| compound | symmetry | system | functional | remark | ΔE_f [eV per atom] | lab value |
|---|---|---|---|---|---|---|
| ZrNb2CN2 | I4/mmm, tetragonal | - | MACE-MPA-0 (machine-learned potential) | - | -0.99 | - |
| ScSbSeTe2 | R3m, rhombohedral | - | DFT-LDA | doubtful: it includes the strain energy of another functional's geometry | -0.80 | - |
| B2 ZrRu | - | - | MACE-MPA-0 (machine-learned potential) | - | -0.64 | formation enthalpy = -150 kJ/mol (calorimetry) |
| In2Ga2SeS3 | - | sheet | PBE+D4 | doubtful: it includes the strain energy of another functional's geometry | -0.52 | - |
| AlB2-type niobium diboride | P6/mmm, hexagonal | - | DFT-LDA | doubtful: it includes the strain energy of another functional's geometry | -0.75 | formation enthalpy = -180 kJ/mol (give or take 0.016, one of five measurements, from −0.60 to −0.85 eV, at 298 K) |
| chalcopyrite LiInTe2 | I-42d | - | PET-OMAD-S (machine-learned potential) | - | -0.58 | - |
| TaWMo3 | Cm | - | PET-OMat-S (machine-learned potential) | - | -0.07 | - |
| Hf-Ag-In compound Hf4AgIn | C2/m, monoclinic | - | PET-OMAD-S (machine-learned potential) | - | -0.15 | - |